## tetragonal CdSnSTe (space group I-4m2)
r2SCAN results
E<sub>f</sub>: -0.4 eV per atom

## orthorhombic Ca<sub>3</sub>LaSe<sub>4</sub> (space group Cmmm), under uniaxial strain of -2.25% in the [010] direction
r2SCAN results
density of electronic states g(E) within roughly 0.2 eV on either side of the Fermi level: 0.270 states/eV per atom
strain energy per atom: 5.889 meV per atom
tension-positive uniaxial stress: -3.217 GPa

## L21 NbCo<sub>2</sub>Al
PBEsol results
magnetization M: 0.5 μB/atom
observed: saturation moment per atom 0.338 μB (at 4.2 or 5 K)

## rhombohedral Co<sub>2</sub>Cu<sub>4</sub>Al (space group R3m)
PBEsol results
density: 8.259 g/cm³
nearest-neighbor distance averaged over all atoms: 2.481 Å
lattice parameter along the a axis: 2.555 Å
unit-cell parameter c: 42.56 Å
average nearest-neighbor distance at the 12-coordinate Co site: 2.503 Å

## rhombohedral Ga (space group R-3m)
PBEsol results
atomic volume: 22 Å³ per atom
observed: Ga (Cmcm): volume 18.68 Å³/atom (257 K, diffraction)

## tetragonal Ag<sub>3</sub>In<sub>4</sub>Sn (space group P4mm)
PBEsol results
E<sub>f</sub>: 0.0 eV per atom

## tetragonal K<sub>2</sub>HgSiSe<sub>4</sub> (space group I-42m)
HSE06 results
atomic volume: 28 Å³ per atom

## tetragonal Ba<sub>2</sub>Y<sub>2</sub>O<sub>4</sub>IBr (space group P4mm)
r2SCAN results
remark: doubtful: two programs disagree under PBEsol
reciprocal of the direction-averaged inverse hole effective mass: 2.700 m0